crystal & symmetry & case & functional & remark & result & expt. \\
\hline
Ba2 P1 Sb1 Te6 & Fm-3m & - & PBEsol & doubtful: it includes the strain energy of another functional's geometry & formation energy -0.52 eV/atom & - \\
Al1 B2 N3 & P6₃mc & biaxial ε_∥ = +0.5%, (0001) plane & PET-MAD-S 1.6 (machine-learned potential) & - & energy relative to the unstrained cell 0.821 meV/atom; mean in-plane stress, positive in tension 3.516 GPa & - \\
PbMnSiO4 & Pnma & - & r2SCAN & - & magnetic moment 0.00 μB/atom & - \\
Pd1 Pt1 Te4 & P2₁/c & under uniaxial strain of -1.2% in the [001] direction & r2SCAN & - & energy relative to the unstrained cell 0.808 meV/atom; uniaxial stress, positive in tension -0.933 GPa & - \\
C1 Nb2 S2 & - & 2D sheet, uniaxial strain of +3% parallel to the shortest primitive vector & PET-OMat-S (machine-learned potential) & - & energy relative to the unstrained cell 9.180 meV/atom; uniaxial stress, positive in tension 5.129 N/m & - \\
Ge2SSe & Pmn21 & -1.5% biaxial strain in the (010) plane & rev-vdW-DF2 & - & calculated smallest direct gap 0.881 eV & unstrained Ge2SSe (alloy, Pnma): smallest direct gap 1.38 eV (polarised absorption and photoreflectance) \\
zinc-blende ZnSe & F-43m & +3.6% biaxial strain in the (001) plane, other dimensions held & LDA (VWN) & - & hole mass (harmonic mean over directions) 0.166 m_e & unstrained ZnSe (F-43m): hole mass 0.6 m_e (density-of-states) \\
Ge1 O6 Si1 Sn1 & P2 & - & AM05 & - & calculated band gap 2.77 eV & - \\